DFT results

Compound	Space group	expt.	Method	Remark	Result
Sr3O(CO4)	Pnma	-	r²SCAN	-	computed energy gap 5.3 eV
4 µm wurtzite AlGaN2 layer with a doping concentration of 2.3×10¹⁶ cm⁻³	-	-	GGA-PBEsol	-	energy relative to the phase-separated binaries 7.9 meV per atom
Cs2Mg2(SO4)3	P213	-	r2SCAN+rVV10	-	computed energy gap 6.8 eV
Si: the Si(001) surface with 1 F, 1 Ge and 1 H added, and 1 Si removed, structure 661914	-	-	our DFT code (PBEsol)	-	E_rel (start = 0) -3.84 eV
GaN: the GaN(10−10) surface with 1 Ga and 4 H added, structure 07ff36	-	-	r²SCAN	-	E_rel (start = 0) -0.89 eV
β-AgAlO2	-	-	r2SCAN+rVV10	-	theoretical density 5.51 g/cm3; ΔE vs. competing phases 103 meV per atom; energy of cohesion 5.27 eV/atom
ZrSiTe	P4/nmm	volume = 21.66 Å³/atom (295 K, diffraction)	r2SCAN+D4	-	V/N 23 Å³/atom
Th5Pb4	P63/mcm	-	r²SCAN	-	magnetic moment 0.0 Bohr magnetons per atom
10^20.4 cm⁻³ Al-doped 4H-SiC from growth at 2100 °C and anion share 0.8	-	-	VASP (PBEsol with hybrid band edges)	in holes, at the solubility limit	common logarithm of the doping limit per cubic centimetre 17.71
ThTc2B2	Fddd	-	r²SCAN	-	theoretical density 9.73 g/cm3; ΔE vs. competing phases 44 meV per atom; energy of cohesion 6.56 eV/atom; DOS at the Fermi level 0.72 per eV per atom
NdPtSi	I41md	-	r²SCAN	-	formation enthalpy -1.2 eV/atom
MgGa2Se4	I-4	band gap = 2.96 eV (defect chalcopyrite-like, tetragonal, powder, 300 K, UV-Vis-NIR diffuse reflectance)	HSE06+D3	-	computed energy gap 3.1 eV